MnPuI<sub>6</sub> (space group P-31m, trigonal) by r2SCAN+U+rVV10 -> average volume per atom 40.4 A^3/atom
KCuPO4·H2O (space group P21/c) by r2SCAN+U -> average volume per atom 11.9 A^3/atom; vs experiment: volume 11.99 Å³/atom (diffraction)
RbV<sub>2</sub>TeO<sub>8</sub> (space group P-3, trigonal) by DFT-r2SCAN -> average volume per atom 16.3 A^3/atom
RbCeTeS (space group R3m, rhombohedral) by r2SCAN+rVV10 -> average volume per atom 34.3 A^3/atom
Rb3PrTb2S6 (space group C2/m) by r2SCAN+rVV10 -> average volume per atom 28.0 A^3/atom
PbInTiBr<sub>6</sub> (space group P1, triclinic) by r2SCAN+U+rVV10 -> average volume per atom 30.6 A^3/atom
MgAg<sub>2</sub>ZnGa<sub>2</sub> (space group P2<sub>1</sub>/m, monoclinic) by DFT-r2SCAN -> average volume per atom 18.2 A^3/atom
U<sub>3</sub>ScSb<sub>5</sub> (space group P6<sub>3</sub>/mcm, hexagonal) by r2SCAN+rVV10 -> average volume per atom 25.9 A^3/atom; vs experiment: volume 25.30 Å³/atom (293 K, diffraction)
NaMgSbSe<sub>3</sub> (space group P2<sub>1</sub>/m, monoclinic) by r2SCAN+rVV10 -> average volume per atom 23.6 A^3/atom
Cu<sub>2</sub>NiF<sub>5</sub> (space group Cmcm, orthorhombic) by r2SCAN+U -> average volume per atom 12.8 A^3/atom
ScHf<sub>4</sub>N<sub>4</sub> (space group I4/m, tetragonal) by DFT-r2SCAN -> average volume per atom 12.9 A^3/atom
La<sub>4</sub>Ni<sub>2</sub>Ru (space group I-42d, tetragonal) by DFT-r2SCAN -> average volume per atom 25.2 A^3/atom
PaUSbN<sub>2</sub> (space group I4mm, tetragonal) by DFT-r2SCAN -> average volume per atom 19.2 A^3/atom
C<sub>8</sub>H<sub>7</sub>BrO<sub>3</sub> (space group C2/c, monoclinic) by r2SCAN+rVV10 -> average volume per atom 10.4 A^3/atom
Cs<sub>2</sub>PmUSe<sub>4</sub> (space group P2/m, monoclinic) by r2SCAN+rVV10 -> average volume per atom 33.8 A^3/atom
Nb3V2Mo3 (space group Immm) by DFT-r2SCAN -> average volume per atom 15.9 A^3/atom
La<sub>2</sub>NiAs (space group Cmcm, orthorhombic) by r2SCAN+rVV10 -> average volume per atom 27.2 A^3/atom
TlBaSBr (space group R3m, rhombohedral) by r2SCAN+rVV10 -> average volume per atom 35.0 A^3/atom
Ba<sub>8</sub>GaGe<sub>2</sub> (space group C2/m, monoclinic) by DFT-r2SCAN -> average volume per atom 43.0 A^3/atom
K<sub>2</sub>Ni<sub>3</sub>Se<sub>4</sub> (space group Fmmm, orthorhombic) by DFT-r2SCAN -> average volume per atom 23.4 A^3/atom
Y<sub>6</sub>Co<sub>2</sub>Bi (space group Immm, orthorhombic) by DFT-r2SCAN -> average volume per atom 26.3 A^3/atom
KTiIO<sub>6</sub> (space group P312, trigonal) by DFT-r2SCAN -> average volume per atom 15.3 A^3/atom
La2YbS4 (space group I-42d) by DFT-r2SCAN -> average volume per atom 23.2 A^3/atom
Pd<sub>2</sub>Al<sub>5</sub> (space group C2/c, monoclinic) by DFT-r2SCAN -> average volume per atom 15.9 A^3/atom
CaLaIn<sub>2</sub> (space group I4/mmm, tetragonal) by DFT-r2SCAN -> average volume per atom 29.6 A^3/atom
Cs<sub>3</sub>BaMn<sub>2</sub>F<sub>9</sub> (space group P-3m1, trigonal) by r2SCAN+U -> average volume per atom 18.8 A^3/atom
MgInGa<sub>6</sub> (space group P4/mmm, tetragonal) by DFT-r2SCAN -> average volume per atom 19.0 A^3/atom
Tl<sub>2</sub>Sr<sub>3</sub>Cl<sub>8</sub> (space group C2/m, monoclinic) by r2SCAN+rVV10 -> average volume per atom 35.1 A^3/atom
Ba3Cu2Si4 (space group C2/m) by DFT-r2SCAN -> average volume per atom 25.3 A^3/atom
CaBe2Ge2-type NdIr<sub>2</sub>Si<sub>2</sub> by DFT-r2SCAN -> average volume per atom 17.2 A^3/atom
Zn3GaRhO6 (space group R3m) by DFT-r2SCAN -> average volume per atom 11.2 A^3/atom
L21 Ni<sub>2</sub>MnGa by DFT-r2SCAN -> average volume per atom 12.0 A^3/atom